DFT results

1. CdSnGeAsP in P1: r2SCAN+rVV10 free path beyond which half of the heat is carried at 300 K by the Boltzmann equation in r2SCAN 38.4 nm, share of the heat-carrying phonons' scattering that is by four-phonon collisions in r2SCAN with dispersion forces at 300 K 14.7 %
2. GaSb2Te (310) in P4/mmm: r2SCAN+rVV10 surface energy 0.46 J/m2
3. V2SnC MAX phase in P6_3/mmc: Ziman's formula (on r2SCAN's electron-phonon coupling, with PBEsol's spin-orbit correction) rise of the phonon-limited resistivity with temperature at 300 K 0.407 % per K
4. KGd2CuSe4 in Cmcm: r²SCAN energy of formation -1.74 eV/atom
5. ordered Mg0.2Hg0.8Te (110) in I-4: r2SCAN+rVV10 surface energy 0.35 J/m2
6. Ho2Pt6B in R-3m: r²SCAN phonon-limited resistivity at 300 K along the best direction in r2SCAN 23.77 μΩ cm
7. LaWN3 in R3c: r²SCAN shear modulus 59 GPa, Young's modulus 158 GPa
8. SrZn2O3 in Cmc21, temperature: 300: Boltzmann equation in r2SCAN mean lattice thermal conductivity in r2SCAN at 300 K 4.5 W/(m K), lattice thermal conductivity in its worst direction at 300 K by the Boltzmann equation in r2SCAN 3.44 W/(m K), ratio of the best direction's lattice thermal conductivity to the worst's at 300 K by the Boltzmann equation in r2SCAN 1.58, mean width of the phonons, as a share of their frequency, at 300 K by the Boltzmann equation in r2SCAN 2.38 %, share of the lattice thermal conductivity that is tunnelling between modes at 300 K by the Boltzmann equation in r2SCAN 5.61 %
9. ordered CuCd0.5Zn1.5GaS4 in P1: r²SCAN shear modulus 33 GPa, Young's modulus 87 GPa
10. CdBe2Se3 in Cmc21, temperature: 600, bands: hse06, carriers: holes, doping: 19: strained cells' levels (r2SCAN, without spin-orbit coupling) holes' deformation potential 2.0 eV
11. Ba2YTaO6 in I4/m: r2SCAN0 calculated band gap 6.23 eV; vs experiment: Ba2YTaO6 (Fm-3m): band gap = 4.6 eV (powder, diffuse reflectance)
12. Th2PbC (0001) in P6_3/mmc: r²SCAN surface energy 1.23 J/m2
13. Zr2CS MAX phase in P63/mmc: r²SCAN phonon-limited resistivity at 300 K 16.1 μΩ cm; vs experiment: resistivity = 176 μΩ cm (211 MAX phase, hexagonal, ceramic, 99.2% dense, 293.15 K, four-probe)
14. TiV2O6 in Cm: r2SCAN+U free path beyond which half of the heat is carried at 300 K by the Boltzmann equation in r2SCAN+U 58.5 nm, share of the heat-carrying phonons' scattering that is by four-phonon collisions at 300 K by the Boltzmann equation in r2SCAN+U 5.3 %, rise in the lattice thermal conductivity in r2SCAN+U at 300 K with one isotope of each element 0.14 %
15. Gd2Si2O7 in Pnma: r²SCAN shear modulus 61 GPa, Young's modulus 156 GPa
16. La4GeTe3 in Cmmm, wavelength: 633, thickness: 10: PBEsol, for the best-conducting or the mean polarisation (remark: above a zero of ε1 at 1.02 eV that is too damped to count) energy of the lowest plasmon for the best-conducting or the mean polarisation 13.01 eV
17. AgMg2InS4 in I-42m, temperature: 300: Boltzmann equation in the hybrid HSE06 mean lattice thermal conductivity at 300 K by the Boltzmann equation in HSE06 3.68 W/(m K), lattice thermal conductivity in its worst direction at 300 K by the Boltzmann equation in HSE06 2.90 W/(m K), ratio of the best direction's lattice thermal conductivity to the worst's at 300 K by the Boltzmann equation in HSE06 1.40, mean width of the phonons, as a share of their frequency, in HSE06 at 300 K 2.0 %
18. marcasite-type ruthenium ditelluride: r2SCANh energy of formation -0.49 eV/atom; vs experiment: RuTe2 (pyrite type, Pa-3): formation enthalpy = -179 kJ/mol (298 K)
19. CaMg2Al2N4 in Cm: Boltzmann equation in r2SCAN share of the lattice thermal conductivity that is tunnelling between modes at 300 K by the Boltzmann equation in r2SCAN 1.99 %, ratio of the best direction's lattice thermal conductivity to the worst's at 300 K by the Boltzmann equation in r2SCAN 1.75, lattice thermal conductivity in its worst direction at 300 K by the Boltzmann equation in r2SCAN 10.08 W/(m K), mean width of the phonons, as a share of their frequency, at 300 K by the Boltzmann equation in r2SCAN 1.00 %, mean lattice thermal conductivity at 300 K by the Boltzmann equation in r2SCAN 13.17 W/(m K), mean lattice thermal conductivity in r2SCAN at 300 K in grains of 20 nm 5.51 W/(m K)
20. BiInTe in Pnma: r²SCAN lattice thermal conductivity in its best direction at 300 K by the Boltzmann equation in r2SCAN 4.40 W/(m K), rise in the lattice thermal conductivity in r2SCAN at 300 K with one isotope of each element 0.57 %
21. ordered BeGe0.5Si0.5N2 (100) in Pc: r2SCAN+rVV10 surface energy 2.58 J/m2
22. SmPtSi in I41md, (110) surface: r²SCAN surface energy 1.36 J/m2
23. fingerite (Cu11V6O26): r2SCAN+U energy of formation -1.56 eV/atom
24. gamma-titanium aluminide in P4/mmm: PBEsol density 3.94 g/cm³, energy above competing phases -23 meV/atom, states at Fermi level 0.90 per eV per atom; vs experiment: TiAl (γ, tetragonal, P4/mmm): density = 3.84 g/cm³